We ran SevenNet-l3i5 (machine-learned potential) on LaNdO3 (space group No. 156) ((0001)-plane biaxial strain: -0.8%) and found that its average volume per atom is 16 A^3/atom.
We ran GFN1-xTB (tight binding) on ordered Sn0.5Ge0.25Si0.25 (space group No. 25) ((001)-plane biaxial strain: -2%) and found that its average volume per atom is 27 A^3/atom.
When MgIn2GeO6 (space group No. 187) (at a pressure of 16 GPa) is calculated with MACE-MPA-0 (machine-learned potential), the average volume per atom is 11 A^3/atom.
We ran PBEsol on Heusler LaAu2In (space group No. 225) and found that its average volume per atom is 22 A^3/atom.
When rock-salt GeS (space group No. 225) is calculated with RPBE, the average volume per atom is 21 A^3/atom. Experimentally, GeS (Pnma) has a volume of 20.48 Å³/atom (diffraction).
When WNb2VO8 (space group No. 47) is calculated with SevenNet-0 (machine-learned potential) (remark: doubtful: it relaxed to a cell whose proportions differ from the given one's by over 8%), the average volume per atom is 12 A^3/atom.
We ran vdW-DF-cx on ordered W0.5Mo0.5N (space group No. 25) (uniaxially strained by -1.5% along [100]) and found that its average volume per atom is 10 A^3/atom.
We ran PBEsol on rock-salt SrS ((110)-plane biaxial strain: +2.4%) and found that its average volume per atom is 28 A^3/atom. As measured, unstrained SrS (Fm-3m) has a volume of 27.26 Å³/atom (diffraction).
We ran revPBE+D3 on ordered In0.75Ga0.25Sb (space group No. 215) and found that its average volume per atom is 34 A^3/atom.
When ordered Sn0.5GeSi1.5N4 (space group No. 6) ((010)-plane biaxial strain: +1.2%) is calculated with PET-MAD-S 1.6 (machine-learned potential), the average volume per atom is 12 A^3/atom.
We ran PBEsol on Lu2O3 (space group No. 206) (remark: doubtful) and found that its average volume per atom is 14 A^3/atom. In the lab, Lu2O3 (Ia-3) shows a volume of 14.04 Å³/atom (diffraction).
We ran PBE on Zn3Ag5 (space group No. 6) and found that its average volume per atom is 17 A^3/atom.
We ran PET-MAD-S 1.6 (machine-learned potential) on Ca2NbSnO6 (space group No. 87) and found that its average volume per atom is 13 A^3/atom.
We ran PBEsol on Pd6GeSi2 (space group No. 189) ((0001)-plane biaxial strain: +2%) and found that its average volume per atom is 14 A^3/atom.
We ran r2SCAN on YScPb (space group No. 139) and found that its average volume per atom is 27 A^3/atom.
When Pt7Ni (space group P2/m) (+2% biaxial strain in the (001) plane) is calculated with MEAM (force field), the average volume per atom is 15 A^3/atom.